At the PBEsol level, bismuth antimonate (I4$_{1}$/amd) shows a Debye temperature (elastic) of 298.2 K.
According to PBEsol, InTe (Fm-3m) (+2% uniaxial strain along [110], other dimensions held) has an average DOS within approximately ±0.2 eV of the Fermi level of 0.476 states/eV per atom, an average Fermi velocity of 9.782 10⁵ m/s, a ΔE vs. the undeformed cell of 2.502 meV/atom and a uniaxial normal stress (compression negative) of 1.327 GPa.
At the SevenNet-l3i5 (machine-learned potential) level, LaBi$_{2}$ (Cmmm) shows a formation energy from the elements of -0.74 eV per atom.
At the PBEsol level, IrMgIn3 (Pm-3m) shows a formation energy from the elements of 0.07 eV per atom.
At the PBEsol level, ZrNiSi$_{3}$ (Cmmm) (remark: without LO-TO splitting) shows a highest Γ-point phonon frequency of 513 1/cm.
According to PBEsol, YPd5Al2 (I4/mmm) (at 10 GPa) has an average DOS within approximately ±0.2 eV of the Fermi level of 0.245 states/eV per atom.
At the HSE06 level, monoclinic zinc tungstate (at 5 GPa) shows a cell volume per atom of 10.8 Å³ per atom. In the lab, ZnWO4 (P2/c) at ambient pressure shows a volume of 11.03 Å³/atom (diffraction).
According to HSE06, AuPd$_{2}$CoSn$_{2}$ (P3m1) has a wavenumber of the lowest-lying optical phonon at the Brillouin zone centre (negative if imaginary) of 71.89 1/cm.
At the HSE06+D3 level, C$_{6}$H$_{2}$B$_{2}$Cl$_{2}$O$_{4}$ (P$\bar{1}$) (at 2 GPa) shows a cell volume per atom of 11.7 Å³ per atom. Experiment gives C6H2B2Cl2O4 (P-1) at ambient pressure a volume of 13.04 Å³/atom (100 K, diffraction).
At the PBEsol level, a sheet of TaMoS2Se2 (+4% uniaxial strain along a shortest lattice vector) (remark: doubtful) shows a work function φ of 5.88 eV.
According to r²SCAN, cubic antiperovskite Ca$_{3}$SnO (biaxially strained by -1.5% in the (110) plane) has a mass density of 3.857 g/cc, an average distance from each atom to its closest neighbor of 2.584 Å, a shortest O–neighbor distance in the first coordination shell of 2.377 Å, a longest O bond length in the first coordination shell of 2.403 Å and a lattice strain Δd/d$_{0}$ of the (110) planes of 0.606 %.
According to r²SCAN, WFeIr$_{2}$ (P4/mmm) has an average DOS within approximately ±0.2 eV of the Fermi level of 0.506 states/eV per atom, an average Fermi velocity of 4.512 10⁵ m/s, a Hill shear modulus of 220.5 GPa, an aggregate Young's modulus Y (VRH) of 548.2 GPa, an elastic stiffness constant C$_{11}$ of 568.9 GPa and an elastic stiffness constant C$_{12}$ of 246.3 GPa.
According to PBEsol, CsGeBiCl$_{6}$ (P312) has a calculated band gap of 2.99 eV.
At the WC level, RbMnBi (P4/nmm) (remark: not the ground state) shows an average DOS within approximately ±0.2 eV of the Fermi level of 0.693 states/eV per atom, a spin polarization P close to the Fermi level of -33.78 %, a largest on-site spin moment of 3.878 μB and an orbital moment of the most magnetic element of 0.080 μB. In experiments on RbMnBi (P4/nmm), the ordered moment is 4.24 μB (powder, for Mn, 4.2 K, neutron diffraction).
According to vdW-DF-C09, LiSr$_{2}$AuO$_{4}$ (P4/mmm) has a calculated band gap of 1.11 eV.
At the PBEsol+DMFT level, Sr2Mo2CP2 (C2/m) (-1% biaxial strain in the (100) plane) shows a calculated band gap of 0.00 eV.
At the r²SCAN level, Mn$_{4}$HgS$_{4}$Te (Cm) (fixed Cd$_{4}$HgS$_{4}$Te cell) shows a largest on-site spin moment of 4.520 μB.
According to SevenNet-l3i5 (machine-learned potential), Cr$_{5}$Ge (Cmmm) has a cell volume per atom of 12.1 Å³ per atom.
At the MS0 level, CrNiAl$_{2}$ (P4/mmm) shows a calculated band gap of 0.00 eV.
According to r²SCAN, barium zirconate (R$\bar{3}$) (fixed SrZrO$_{3}$ cell) has an average distance from each atom to its closest neighbor of 2.145 Å and an average of the 6 shortest interatomic distances from the Ba site of 2.622 Å.
According to mBEEF, FeRuPt$_{4}$Ni$_{4}$ (P4mm) has a net spin moment of 0.75 μB/atom.
According to PET-OMat-S (machine-learned potential), Ag2Cu4Al (R3m) has a compression modulus of 114 GPa.
At the PET-OMat-S (machine-learned potential) level, MnFe3PtNi (Pmm2) shows a formation energy from the elements of -0.05 eV per atom.
At the PET-OMat-S (machine-learned potential) level, MnCu$_{5}$ (Cmmm) shows a Hill shear modulus of 48.45 GPa, an aggregate Young's modulus Y (VRH) of 129.3 GPa, a Poisson's ratio (Hill) of 0.335, a polycrystalline P-wave velocity of 4.801 km s⁻¹, a transverse sound velocity v$_{t}$ of the polycrystalline aggregate of 2.394 km s⁻¹ and a Debye temperature (elastic) of 347.4 K.